DFT results

revPBE gives SbSeI (#62) (remark: it relaxed far from the starting structure; the highest polar mode's) a TO phonon at Γ of 228 cm⁻¹.

an optimally tuned hybrid with spin-orbit coupling predicts that K₂Te (#225) (at the r2SCAN+rVV10 geometry) has a computed band gap of 4.06 eV.

In the lab, YS (Fm-3m) shows a longitudinal speed of sound of 5.794 km/s (single crystal, isotropic average of ultrasonic single-crystal elastic constants), a transverse speed of sound of 3.181 km/s (single crystal, isotropic average of ultrasonic single-crystal elastic constants) and a Debye temperature of 358 K (single crystal, calorimetric, low-temperature specific heat). vdW-DF3-opt2 predicts that B1 YS has a longitudinal speed of sound of 5.83 km/s, a transverse speed of sound of 3.09 km/s and a Debye temperature of 347 K.

rVV10 gives AlB2-type LuB₂ an energy of formation of -0.63 eV/atom.

In the lab, Ni2MnIn (Fm-3m) shows an ordered moment of 0.2 μB (for Ni, 50 K, neutron powder diffraction) and an ordered moment of 3.7 μB (for Mn, 15 K, XMCD). vdW-DF-cx gives Ni₂MnIn (#225) a spin moment of Ni of 0.35 μB and a spin moment of Mn of 3.47 μB.

In experiments on SmTe (Fm-3m), the bulk modulus is 40 GPa (298 K). RPBE predicts that rock-salt SmTe (Fm-3m) (4f electrons in the valence) has a bulk modulus of 30 GPa.

In the lab, KMgF3 (Pm-3m) shows a highest zone-centre phonon of 457 cm⁻¹ (at room temperature, by far-infrared reflectivity, on a single crystal). r2SCAN+D4 predicts that perovskite KMgF₃ (remark: without LO-TO splitting) has a top optical phonon of 481 cm-1.

Experiment gives TaPd3 (I4/mmm) a = 3.89 Å (TiAl3 type (DO22)). r2SCAN+D4 predicts that D022 TaPd₃ (#139) has a lattice constant a of 3.886 Å and a lattice constant c of 7.989 Å.

Measurements on ZrRu (Pm-3m) find a = 3.253 Å (diffraction). RPBE gives B2 ZrRu (#221) a lattice constant a of 3.289 Å.

Measurements on FePd3 (Pm-3m) find a saturation moment per atom of 1.09 μB (Cu3Au type, 0 K, ordered state). rev-vdW-DF2 predicts that L12 FePd₃ has a net moment of 1.07 μB/atom.

rVV10 gives γ'-MoC a bulk modulus of 316 GPa.

Experimentally, AlH3 (Pnnm) has a volume of 9.52 Å³/atom (293 K, diffraction). r2SCAN predicts that α-AlH₃ has a volume of 8.3 Å³/atom.

revPBE gives delafossite CuInO₂ (#166) (remark: the highest of several in any direction) a LO phonon at Γ of 646 cm⁻¹.

When YAlO3 (Pnma) is measured, the static permittivity is 16 (orthorhombic, at 1 MHz). r2SCAN+D4 predicts that YAP (YAlO₃) has a static permittivity of 16.5.

Experiment gives Fe2Mo3O8 (P63mc) an optical gap of 1.0 eV (taken as a direct gap, at room temperature, from a Tauc plot of absorption, on a single crystal). r2SCANh gives Fe₂Mo₃O₈ (#186) a computed least direct gap of 1.23 eV.

HSEsol predicts that CsCl-type LuPd (Pm-3m) has a net moment of 0.00 μB/atom.

As measured, SrHfO3 (Pnma) has a formation enthalpy of -1784 kJ/mol (298 K, Kubaschewski's thermochemical tables). HSE06 predicts that SrHfO₃ (#62) has an energy of formation of -3.47 eV/atom.

When HgIn2S4 (Fd-3m) is measured, the volume is 22.57 Å³/atom (diffraction). rVV10 gives spinel HgIn₂S₄ a volume of 24.4 Å³/atom.

AM05 predicts that spinel HgCr₂Se₄ has a volume of 22.0 Å³/atom.

In experiments on PbWO4 (I41/a), the band gap is 3.9 eV (scheelite). G₀W₀@r2SCAN gives scheelite-type PbWO₄ (structure from r2SCAN relaxation) a computed least direct gap of 5.18 eV.

In the lab, PtSi (Pnma) shows a volume of 14.95 Å³/atom (diffraction). optB88-vdW gives MnP-type PtSi a volume of 15.6 Å³/atom.

Experimentally, Fe4N (Pm-3m) has a saturation moment per atom of 1.772 μB (powder, magnetization). PBE+D3 gives γ′-Fe4N (Pm-3m) a net moment of 1.95 μB/atom.

As measured, Ba2GdInSe5 (Cmc21) has a band gap of 2.24 eV (diffuse reflectance). r2SCAN+D4 predicts that Ba₂GdInSe₅ (#36) has a computed least direct gap of 1.60 eV.

HSEsol gives rock-salt EuS (#225) a computed least direct gap of 0.67 eV.

Measurements on Cs2MgSn3Se8 (P212121) find a band gap of 1.92 eV (orthorhombic). AM05 predicts that Cs2MgSn3Se8 (P212121) has a computed band gap of 1.44 eV.

When CuFe2S3 (Pnma) is measured, the volume is 18.68 Å³/atom (diffraction). vdW-DF3-opt2 predicts that cubanite (CuFe₂S₃) (#62) has a volume of 17.4 Å³/atom.

r2SCAN0 gives CsNO₃ (#144) a computed least direct gap of 6.80 eV.

Measurements on NiTiO3 (R-3) find an ordered moment of 2.3 μB (for Ni, neutron diffraction). BEEF-vdW predicts that ilmenite-type NiTiO₃ has a spin moment of Ni of 1.54 μB.

HSE06, corrected for spin-orbit coupling gives corundum-type Mg₄Ta₂O₉ a computed least direct gap of 5.97 eV.

In the lab, ZnSe (F-43m) shows a zone-centre TO phonon of 206 cm⁻¹ (cubic). r2SCAN0 gives cubic ZnSe a TO phonon at Γ of 208 cm⁻¹.

In experiments on TeO2 (P41212), the formation enthalpy is -322.7 kJ/mol (298.15 K). MS2 predicts that alpha-TeO2 (P41212) has an energy of formation of -1.07 eV/atom.

In the lab, NaAsS2 (P21/c) shows a volume of 23.00 Å³/atom (diffraction). r2SCAN predicts that NaAsS₂ (#14) has a volume of 23.6 Å³/atom.